Computed values

Crystal, Space group, Theory, Result, measured
Ni₆SnPb, "Cmmm, orthorhombic", HSE06, DOS near E_F (about ±0.4 eV) 0.444 states/eV per atom; shear modulus (VRH average) 55.83 GPa; VRH-averaged elastic modulus E 151.1 GPa; Γ-point frequency of the computational cell's topmost phonon branch 252.7 cm⁻¹; enthalpy of mixing ΔH_mix from the I4/mmm end members Ni₃Sn and Ni₃Pb 2.405 meV atom⁻¹; Hill-averaged Poisson ratio 0.353, -
B1 MgTe, -, PET-MAD-S 1.6+D3(BJ) (machine-learned potential), cell volume per atom 25.7 Å^3/atom, MgTe (P63mc): volume 32.42 Å³/atom (diffraction)